{"compound": "hexagonal scandium antimonide", "space_group": "No. 194", "system": "started as NiAs type", "method": "DFT-HSE06", "bulk modulus B [GPa]": 71, "experiment": "ScSb (Fm-3m): bulk modulus 58 GPa (powder, synchrotron X-ray diffraction under pressure)"}
{"compound": "trigonal CsRbPtC2", "space_group": "No. 156", "method": "DFT-PBEsol", "bulk modulus B [GPa]": 39}
{"compound": "trigonal LaGa2Si2", "space_group": "No. 164", "system": "on the lattice of LaAl2Si2", "method": "DFT-r2SCAN", "bulk modulus B [GPa]": 74}
{"compound": "monoclinic Mg2Pd2Ga3", "space_group": "No. 12", "method": "SevenNet-l3i5 (machine-learned potential)", "bulk modulus B [GPa]": 81}
{"compound": "NaScAg2Cl6", "space_group": "R3", "method": "DFT-PBEsol", "bulk modulus B [GPa]": 35}
{"compound": "Hf2CrSi6", "space_group": "C222", "method": "MACE-MPA-0 (machine-learned potential)", "bulk modulus B [GPa]": 163}
{"compound": "trigonal TiVNbN3", "space_group": "No. 156", "method": "MACE-MPA-0 (machine-learned potential)", "bulk modulus B [GPa]": 263}
{"compound": "monoclinic Ni2Fe", "space_group": "No. 10", "method": "MACE-MPA-0 (machine-learned potential)", "bulk modulus B [GPa]": 190}
{"compound": "Cu5Co3Ni6", "space_group": "Cm", "method": "EAM (force field)", "bulk modulus B [GPa]": 141}
{"compound": "hexagonal TlLuTe2", "space_group": "No. 194", "system": "on the lattice of CsLuTe2", "method": "CAM-B3LYP+SOC", "bulk modulus B [GPa]": 18}
{"compound": "cubic CdY", "space_group": "No. 221", "system": "on the lattice of ZnY", "method": "DFT-r2SCAN", "bulk modulus B [GPa]": 107}
{"compound": "tetragonal La3Ga", "space_group": "No. 123", "method": "PET-OMat-S (machine-learned potential)", "bulk modulus B [GPa]": 35}
{"compound": "V11Fe", "space_group": "Immm", "method": "DFT-r2SCAN", "bulk modulus B [GPa]": 203}
{"compound": "cubic LiVOsSn", "space_group": "No. 216", "method": "DFT-r2SCAN", "bulk modulus B [GPa]": 172}
{"compound": "monoclinic Pt4CuAl3", "space_group": "No. 10", "method": "DFT-r2SCAN", "bulk modulus B [GPa]": 206}
{"compound": "monoclinic Fe2Pd8Ga", "space_group": "No. 12", "method": "PET-OMat-S (machine-learned potential)", "bulk modulus B [GPa]": 45}
{"compound": "tetragonal FeCoNi6", "space_group": "No. 123", "method": "DFT-PBEsol", "bulk modulus B [GPa]": 227}
{"compound": "orthorhombic lead telluride", "space_group": "No. 63", "method": "DFT-r2SCAN", "bulk modulus B [GPa]": 41, "experiment": "PbTe (Fm-3m): bulk modulus 39.8 GPa"}
{"compound": "orthorhombic LiAgIn2Se4", "space_group": "No. 40", "method": "SevenNet-0 (machine-learned potential)", "bulk modulus B [GPa]": 32}
{"compound": "cubic LaHg2Cd", "space_group": "No. 225", "method": "DFT-PBEsol", "bulk modulus B [GPa]": 69}
{"compound": "tetragonal ordered Ni3Sn0.25Si0.75", "space_group": "No. 123", "method": "SevenNet-0 (machine-learned potential)", "bulk modulus B [GPa]": 190}
{"compound": "rhombohedral Mg2AlTaO6", "space_group": "No. 146", "method": "DFT-r2SCAN", "bulk modulus B [GPa]": 203}
{"compound": "cubic Zn9Se8", "space_group": "No. 225", "method": "SevenNet-l3i5 (machine-learned potential)", "bulk modulus B [GPa]": 23}
{"compound": "rhombohedral Mg3Al2O6", "space_group": "No. 160", "method": "MACE-MPA-0 (machine-learned potential)", "bulk modulus B [GPa]": 155}
{"compound": "trigonal Mg3Cd3S4Se2", "space_group": "No. 156", "method": "DFT-PBEsol", "bulk modulus B [GPa]": 56}
{"compound": "trigonal Ca2CN2H2", "space_group": "No. 164", "system": "on the lattice of Sr2CN2H2", "method": "DFT-r2SCAN", "bulk modulus B [GPa]": 24}
{"compound": "Hf2CuCo3", "space_group": "P63/mmc", "method": "PET-OMat-S (machine-learned potential)", "bulk modulus B [GPa]": 160}
{"compound": "Mg3Pd4Al2", "space_group": "P-3m1", "method": "PET-MAD-S 1.6 (machine-learned potential)", "bulk modulus B [GPa]": 107}
{"compound": "monoclinic KSbBr4", "space_group": "No. 12", "method": "r²SCAN+D3(BJ)", "bulk modulus B [GPa]": 14}
{"compound": "hexagonal V3MnGa2C2", "space_group": "No. 187", "method": "PET-OMat-S (machine-learned potential)", "bulk modulus B [GPa]": 159}
{"compound": "cubic Sn3Ga", "space_group": "No. 221", "method": "DFT-PBEsol", "bulk modulus B [GPa]": 55}
{"compound": "trigonal CdHgZnTe3", "space_group": "No. 156", "method": "DFT-PBEsol", "bulk modulus B [GPa]": 44}